First-principles data

LDA predicts that AsP3 (space group No. 160) ((0001)-plane biaxial strain: -2.25%) has a density of states within about 0.2 eV of the Fermi energy of 0.141 states/eV per atom.
r2SCAN predicts that TaNb (space group No. 65) (lattice fixed to that of NbMo) has a density of states within about 0.2 eV of the Fermi energy of 1.250 states/eV per atom and an avg. Fermi velocity vF of 5.899 10⁵ m/s.
TASK predicts that Co7V (space group No. 187) (remark: doubtful) has a density of states within about 0.2 eV of the Fermi energy of 0.715 states/eV per atom, a spin polarisation of the electronic states near the Fermi level of -68.28 % and a highest spin moment of any atom of 2.314 μB.
PBEsol predicts that Ni2TiHfGe4 (space group No. 99) has a density of states within about 0.2 eV of the Fermi energy of 0.691 states/eV per atom, a polycrystalline shear modulus in the Voigt-Reuss-Hill approximation of 75.08 GPa, an isotropic Young's modulus in the Voigt–Reuss–Hill (VRH) scheme of 190.4 GPa, an elastic stiffness coefficient c11 of 221.0 GPa, an elastic stiffness coefficient c12 of 91.43 GPa and an elastic stiffness coefficient c13 of 102.2 GPa.
LAK predicts that Zn2Rh3Sb (space group No. 164) (under uniaxial strain of -1.6% in the [11-20] direction) has a density of states within about 0.2 eV of the Fermi energy of 0.372 states/eV per atom.
MS1 predicts that Sn3Ag2In2 (space group No. 139) has a density of states within about 0.2 eV of the Fermi energy of 0.403 states/eV per atom.
r2SCAN predicts that SnBa (space group No. 194) (lattice fixed to that of BaBi) (remark: doubtful) has a density of states within about 0.2 eV of the Fermi energy of 1.517 states/eV per atom.
r2SCAN predicts that AlCoRuMo (space group No. 47) (lattice fixed to that of TaRuCoAl) has a density of states within about 0.2 eV of the Fermi energy of 0.378 states/eV per atom, an avg. Fermi velocity vF of 5.050 10⁵ m/s, a spin polarisation of the electronic states near the Fermi level of 50.59 %, a highest spin moment of any atom of 1.585 μB and a mL (most magnetic element) of 0.062 μB.
r2SCAN predicts that AgCu3Al3 (space group I4mm) has a density of states within about 0.2 eV of the Fermi energy of 0.195 states/eV per atom.
LDA predicts that ScSi2 (space group No. 63) ([010]–[100] shear strain: +1.5%) has a density of states within about 0.2 eV of the Fermi energy of 0.368 states/eV per atom, an E_strain of 1.006 meV/atom and a shearing stress of 1.338 GPa.
vdW-DF3-opt1 predicts that Ta2PbBaO6 (space group No. 123) ((001)-plane biaxial strain: +2%) has a density of states within about 0.2 eV of the Fermi energy of 0.362 states/eV per atom.
HISS gives InGaZn2 (space group No. 51) (lattice fixed to that of Zn2GaAl) a density of states within about 0.2 eV of the Fermi energy of 0.251 states/eV per atom.
SCAN predicts that V2Nb5 (space group No. 166) has a density of states within about 0.2 eV of the Fermi energy of 1.478 states/eV per atom.
OFR2 predicts that SrAg6As2 (space group P4/mmm) (at 3 GPa) has a density of states within about 0.2 eV of the Fermi energy of 0.329 states/eV per atom.
AM05 gives Ti5Co4Al (space group P4/mmm) (-3% biaxial strain in the (110) plane) (remark: doubtful) a density of states within about 0.2 eV of the Fermi energy of 1.177 states/eV per atom.
vdW-DF2 gives bcc Sn (space group No. 229) (at 4.5 GPa) a density of states within about 0.2 eV of the Fermi energy of 0.645 states/eV per atom and an avg. Fermi velocity vF of 12.93 10⁵ m/s.
HSE06 gives Co2RuGeSi2 (space group No. 38) (under uniaxial strain of +1% in the [001] direction) a density of states within about 0.2 eV of the Fermi energy of 0.193 states/eV per atom, a spin polarisation of the electronic states near the Fermi level of 19.64 % and a highest spin moment of any atom of 1.239 μB.
revTPSS predicts that MoTa6 (space group No. 139) has a density of states within about 0.2 eV of the Fermi energy of 1.191 states/eV per atom.
PBEsol predicts that Mo3Ti (space group No. 71) has a density of states within about 0.2 eV of the Fermi energy of 0.687 states/eV per atom.
Experiment gives RuSrO3 (Pnma) an ordered moment of 1.4 μB (for Ru, at a low temperature, by neutron diffraction, on a powder). vdW-DF-C09 gives RuSrO3 (space group No. 74) a density of states within about 0.2 eV of the Fermi energy of 0.518 states/eV per atom, a spin polarisation of the electronic states near the Fermi level of -17.11 % and a highest spin moment of any atom of 1.176 μB.
r2SCAN+SOC predicts that Ga2AgAu (space group No. 63) (lattice fixed to that of AuZnGa2) has a density of states within about 0.2 eV of the Fermi energy of 0.290 states/eV per atom.
optPBE-vdW gives AuAg5La4 (space group No. 38) a density of states within about 0.2 eV of the Fermi energy of 0.924 states/eV per atom.
optB88-vdW gives MoHfN2 (space group No. 123) (lattice fixed to that of TiMoN2) a density of states within about 0.2 eV of the Fermi energy of 0.575 states/eV per atom and an avg. Fermi velocity vF of 5.346 10⁵ m/s.
HISS predicts that Mo3Nb3SiGe (space group No. 146) has a density of states within about 0.2 eV of the Fermi energy of 0.250 states/eV per atom.